Computed values

Crystal  Symmetry  System  Functional  Remark  Volume [Å³/atom]  measured
ordered InP$_{0.75}$Sb$_{0.25}$  Amm2  +1.5% (100) biaxial strain  GGA-PBEsol  -  28.1  -
Nb3Mo3Al2  R32  -  SCAN  -  16.2  -
zinc sulphide (ZnS)  P6$_{3}$mc  uniaxial strain ∥ [1-100]: +1%  Stillinger-Weber (force field)  -  19.8  unstrained ZnS (16-layer polytype, P63mc): volume 19.78 Å³/atom (diffraction)
Pb$_{2}$Sn$_{2}$STe$_{2}$Se  Pm  -  rVV10  -  32.1  -
Ga$_{2}$CuAgS$_{2}$Te$_{2}$  C2  -  r2SCAN meta-GGA  -  24.2  -
Zr$_{2}$YN$_{3}$  I4/mmm  +0.5% (001) biaxial strain  r2SCAN+SOC  -  12.9  -
SnMnCa  P4/nmm  -  r2SCAN meta-GGA  not the ground state  25.7  volume 25.16 Å³/atom (diffraction)
HfZnO$_{3}$  R3c  uniaxial strain ∥ [1-100]: +0.75%  CHGNet 0.3.0 (machine-learned potential)  -  11.8  -
Ga$_{2}$NbHf$_{3}$N$_{2}$  P3m1  -  HSE06 hybrid DFT  -  15.1  -
barium tin tetrafluoride  No. 38  -  r2SCAN meta-GGA  -  19.1  -
MgSrSb  I4/mmm  P = 4 GPa  HSE06 hybrid DFT  -  27.2  -
Heusler Co$_{2}$FeGe  -  uniaxial strain ∥ [110]: +2.4%  HSE06 hybrid DFT  -  11.8  -
AlB2-type magnesium diboride  P6/mmm  -  CHGNet 0.3.0 (machine-learned potential)  -  9.6  volume 9.68 Å³/atom (diffraction)
Sr$_{2}$Ba$_{4}$Te$_{3}$S$_{3}$  Cm  -  PET-OMat-S (machine-learned potential)  -  36.9  -
Li2InAlSeS3  P1  +1.6% biaxial strain in the (001) plane  r2SCAN meta-GGA  -  22.3  -
ordered Ge$_{0.875}$Sn$_{0.125}$  Cm  -  GFN1-xTB (tight binding)  -  25.2  -
Bi$_{4}$P$_{2}$Se$_{3}$  P-3m1  -  DFT-LDA  -  25.7  -
SrPdH6  R-3m  -2.25% uniaxial strain along [0001]  MACE-MPA-0 (machine-learned potential)  -  10.3  -
ScZrN2  P4/mmm  -1% uniaxial strain along [110]  optPBE-vdW  -  11.8  -
Na$_{3}$SbS$_{2}$Se$_{2}$  Fmm2  -  PET-OMAD-S (machine-learned potential)  -  24.2  -
InAu  P4/nmm  -  SG4  -  20.3  -
SnCa$_{2}$Sb$_{2}$  Immm  -  optB86b-vdW  -  29.1  -
BiHgRbBr$_{3}$Cl$_{3}$  P1  -  MS-PBEl  -  43.5  -
strontium orthogermanate (Sr$_{2}$GeO$_{4}$)  P2$_{1}$/m  P = 4 GPa  PET-OMAD-S+D3(BJ) (machine-learned potential)  -  14.1  -